Simulation summary

AgMo (Cmmm), [001] axis strained uniaxially by -2% by GGA-PBE → calculated energy band gap 0.0 eV
Sr2BiNbO6 (P4/mmm) by r²SCAN → calculated energy band gap 0.0 eV
Sb2Se2Te (R-3m), -1% (0001) biaxial strain by PBE+D3(BJ) → calculated energy band gap 0.2 eV
gamma-silicon nitride (Fd-3m) by GGA-PBEsol → calculated energy band gap 3.2 eV [lab value: band gap = 4.8 eV (c (cubic))]
ordered Mg0.5Zn0.5O (P3m1) by revPBE → calculated energy band gap 1.8 eV [lab value: Mg0.5Zn0.5O (alloy): band gap = 4.5 eV (film, metastable solid solution)]
Al4PAs3 (Cm), on the lattice of Ga4PAs3 by GGA-PBEsol → calculated energy band gap 1.6 eV
wurtzite cadmium telluride (P63mc) by GGA-PBEsol → calculated energy band gap 0.7 eV [lab value: CdTe (wurtzite, P63mc): band gap = 1.53 eV (nanostructure, micro-photoluminescence)]
NiSe (P63/mmc), on the lattice of NiS by LAK → calculated energy band gap 0.0 eV
Pt2VSe6 (C2/m), -1.5% (001) biaxial strain by PBE+D3(BJ) → calculated energy band gap 0.0 eV
SnTi3O8 (Immm) by BLYP → calculated energy band gap 1.6 eV
LiNbO3-type magnesium metastannate, under uniaxial strain of -3% in the [0001] direction, other dimensions fixed by GGA-PBEsol → calculated energy band gap 2.6 eV [lab value: MgSnO3 (phase not stated): optical gap = 3.38 eV (film, direct allowed, spray-deposited from 1:1 Mg:Sn solution, annealed at 500 C, Tauc plot)]
Sr2NbInO6 (Fm-3m), at 4.5 GPa by HSE06@PBE → calculated energy band gap 5.7 eV
zinc-blende iron mononitride (F-43m) by AM05 → calculated energy band gap 0.0 eV
NbK3O8 (I-42m) by HSE06@PBE → calculated energy band gap 5.1 eV
tetragonal lead titanate (P4mm) by rev-vdW-DF2 → calculated energy band gap 1.7 eV
SnCu (P63/mmc), fixed AuSn cell by MS2 → calculated energy band gap 0.0 eV